BaCuAs (P213), K-for-Ba substitution, 1/16 substitution by GGA-PBEsol => substitution energy 1.6 eV
Sb4STe5, sheet by HISS => calculated widest gap near the Fermi level 1.191 eV, calculated gap between filled and empty levels 1.191 eV
CaSnN2 (I-42d), neutral Sn self-interstitial, supercell of 32 atoms by HSE => calculated widest gap near the Fermi level 1.242 eV, calculated gap between filled and empty levels 1.242 eV; vs expt.: undoped CaSnN2 (R-3m): band gap 2.3 eV (UV-vis diffuse reflectance)
Te4O9 (R-3), Br-for-Te substitution (6-fold site), 1/8 substitution by LDA+U => net spin moment of the cell 0.919 μB, largest spin moment on one atom 0.093 μB